We ran DFT-r2SCAN on a neutral S-on-Ni antisite defect (SNi) in monoclinic NiAgS$_4$ (space group P2/c, monoclinic) (24 atoms per supercell) and found that its mean density of states in a window of roughly ±0.4 eV centred on E$_F$ is 0.508 states/eV per atom.
We ran DFT-r2SCAN on a Mg atom occupying an In lattice site (MgIn) (site 3 of 4) in rhombohedral In$_4$Ga$_2$AlP$_7$ (space group R3m, rhombohedral) (site fraction 1/12) and found that its lattice parameter a is 4.020 Å, its lattice parameter c is 69.87 Å, its mean distance between the dopant and its 4 nearest neighbours is 2.489 Å and its atomic volume change ΔΩ/Ω$_0$ is -0.383 %.
We ran r²SCAN-L on tetragonal Ni$_2$HfGe$_2$ (space group P4/nmm, tetragonal) and found that its mean density of states in a window of roughly ±0.2 eV centred on E$_F$ is 0.437 states/eV per atom.
When a Ru atom occupying a Rh lattice site (RuRh) in cubic rhodium triarsenide (space group Im$\bar{3}$, cubic) (site fraction 1/8) is calculated with DFT-r2SCAN, the lattice parameter a is 8.498 Å, the mean distance between the dopant and its 6 nearest neighbours is 2.435 Å and the atomic volume change ΔΩ/Ω$_0$ is -0.069 %.
We ran DFT-HSE06 on a neutral Te vacancy defect (VTe) (site 2 of 2) in monoclinic Li$_2$In$_2$STe$_3$ (space group C2, monoclinic) (32 atoms per supercell) and found that its computed largest spacing between adjacent energy levels near the Fermi level is 1.927 eV and its computed energy gap between occupied and unoccupied states is 1.927 eV.
When an As atom occupying a Te lattice site (AsTe) in monoclinic ordered PtSe$_{1.5}$Te$_{0.5}$ (space group P2/m, monoclinic) (site fraction 1/4) is calculated with rev-vdW-DF2 (remark: doubtful: it includes the strain energy of another functional's geometry), the substitution energy is 0.10 eV.
When Bi substituting for Te in PtSeTe (space group P-3m1) (25% Bi) is calculated with r²SCAN+D3(BJ), the mean density of states in a window of roughly ±0.4 eV centred on E$_F$ is 0.324 states/eV per atom.
When monoclinic Al$_6$AsSb$_5$ (space group C2, monoclinic) is calculated with DFT-PBEsol (remark: without LO-TO splitting), the maximum zone-center phonon frequency (no LO-TO splitting) is 343 cm⁻¹.
We ran PBEsol+DMFT on the (10-11) surface of Co4Pd (space group R-3m) (4.4 Å film) and found that its largest long-lived d-shell local moment in the paramagnetic state is 1.632 μB, its instantaneous d-shell moment (maximum over sites) is 1.888 μB and its quasiparticle mass enhancement 1/Z is 4.134.
We ran DFT-r2SCAN on an Ag atom occupying a Pt lattice site (AgPt) in orthorhombic Y$_2$Pt (space group Pnma, orthorhombic) (site fraction 1/8) and found that its lattice parameter a is 7.148 Å, its b lattice parameter is 4.823 Å, its lattice parameter c is 8.844 Å, its mean distance between the dopant and its 7 nearest neighbours is 3.046 Å and its atomic volume change ΔΩ/Ω$_0$ is 0.915 %.
We ran r²SCAN-L on a neutral N interstitial ($\mathrm{N_{i}}$) in orthorhombic Ti$_3$WMo$_2$B$_4$ (space group Amm2, orthorhombic) (30 atoms per supercell) and found that its mean density of states in a window of roughly ±0.4 eV centred on E$_F$ is 0.328 states/eV per atom.
When Na substituting for Ti in rock-salt TiN (space group Fm-3m) (1 in 27) is calculated with DFT-r2SCAN, the mean density of states in a window of roughly ±0.4 eV centred on E$_F$ is 0.381 states/eV per atom.
When the (101) surface plane of tetragonal ordered Sn$_{0.5}$Ge$_{0.5}$Se$_2$ (space group P$\bar{4}$2c, tetragonal) (15.1 Å thick layer) is calculated with DFT-HSE06, the surface energy γ is 0.23 J/m^2.
When an As atom occupying a Cu lattice site (AsCu) in Cu3Au-type PdCu$_3$ (site fraction 1/24) is calculated with MACE-MPA-0 (machine-learned potential), the substitution energy is -0.03 eV.
When a neutral Co vacancy in Co3Si (space group Pm-3m) (32-atom cell) is calculated with r²SCAN+rVV10, the mean density of states in a window of roughly ±0.4 eV centred on E$_F$ is 0.800 states/eV per atom, the spin polarisation near the Fermi level is -45.52 %, the total magnetization of the cell is 33.52 μB and the largest local magnetic moment (spin contribution) is 1.628 μB.
We ran DFT-r2SCAN on a Ta atom occupying a vanadium lattice site ($\mathrm{Ta_{V}}$) in orthorhombic WTiV$_2$O$_8$ (space group Cmmm, orthorhombic) (site fraction 1/4) and found that its mean density of states in a window of roughly ±0.4 eV centred on E$_F$ is 0.268 states/eV per atom and its largest local magnetic moment (spin contribution) is 1.782 μB.
We ran DFT-PBEsol on trigonal MnFeCoNi (space group P3m1, trigonal) and found that its lattice parameter a is 2.446 Å, its lattice parameter c is 7.856 Å, its density is 9.316 g/cm3, its mean distance to the closest neighbouring atom is 2.385 Å and its closest atom–atom distance is 2.337 Å.
When the (101) surface of Sc4Zr5 (space group I4/mmm) (8.1 Å film) is calculated with DFT-r2SCAN, the surface energy γ is 1.57 J/m^2.
When RbMnSe2 (space group I-4m2) is calculated with PBEsol+DMFT, the computed energy gap is 0.00 eV.
When the (001) surface of SrCaInN (space group Cmcm) (14.8 Å film) is calculated with r²SCAN+SOC, the surface energy γ is 0.66 J/m^2.
Experimentally, undoped K2HgSnSe4 (tetragonal) has a band gap of 2.01 eV. We ran DFT-PBEsol on Au substituting for Hg in K2HgSnSe4 (space group I-42m) (1 in 4) and found that its computed largest spacing between adjacent energy levels near the Fermi level is 1.043 eV and its computed energy gap between occupied and unoccupied states is 0.000 eV.
When tetragonal MgZn$_2$WN$_4$ (space group I$\bar{4}$2m, tetragonal) is calculated with r²SCAN+rVV10+SOC, the computed energy gap is 2.64 eV.
We ran DFT-PBEsol on the (100) surface plane of orthorhombic LaPdGa$_2$Si (space group Imm2, orthorhombic) (8.4 Å thick layer) and found that its surface energy γ is 1.30 J/m^2.
Measurements on CaTiO3 (I4/mcm) find a volume of 11.76 Å³/atom (298 K, diffraction). When tetragonal CaTiO3 (space group I4/mcm) is calculated with rigid-ion Morse (force field), the volume per atom is 11.3 Å³ per atom.
When a Nb atom occupying a Ti lattice site (NbTi) (site 2 of 2) in tetragonal Ti$_2$Fe$_2$Rh$_2$GaAl (space group P$\bar{4}$m2, tetragonal) (site fraction 1/8) is calculated with DFT-r2SCAN, the computed largest spacing between adjacent energy levels near the Fermi level is 0.240 eV and the computed energy gap between occupied and unoccupied states is 0.000 eV.
When a two-dimensional (2D) nanosheet of Ge$_2$O$_3$ is calculated with DFT-PBEsol, the valence band maximum below the vacuum level is 5.93 eV.
When a Te atom occupying a P lattice site (TeP) in chalcopyrite magnesium germanium phosphide (site fraction 1/16) is calculated with DFT-HSE06 (remark: doubtful: it includes the strain energy of another functional's geometry), the substitution energy is 1.20 eV.
When KCuH2 (space group C2/m) is calculated with HISS, the computed smallest valence-to-conduction band gap at the same k-point is 3.037 eV.
We ran DFT-HSE06 on a neutral F vacancy defect (VF) in trigonal CsNaPbF$_6$ (space group P312, trigonal) (27 atoms per supercell) and found that its average outward relaxation of the first-neighbor shell around the defect is 0.219 Å and its largest atomic shift in the host crystal is 0.355 Å.
When a neutral Pt-on-Au antisite defect (PtAu) (next to 8 Au and 4 Pt) in orthorhombic PtAu$_3$ (space group Pmmm, orthorhombic) (Pt-rich limit, 32-atom supercell) is calculated with AM05 (remark: doubtful: it includes the strain energy of another functional's geometry), the formation enthalpy is 0.28 eV.
We ran DFT-HSE06 on a neutral Si vacancy (next to 1 Ge and 3 Si) in GeSi3 (space group Pmm2) (32-atom cell) and found that its computed energy gap between occupied and unoccupied states is 0.000 eV, its total magnetization of the cell is 1.998 μB and its largest local magnetic moment (spin contribution) is 0.217 μB.
We ran MACE-MPA-0 (machine-learned potential) on a neutral La vacancy in LaPd2O4 (space group I41/a) (28-atom cell, from the pure elements) and found that its formation enthalpy is 11.22 eV.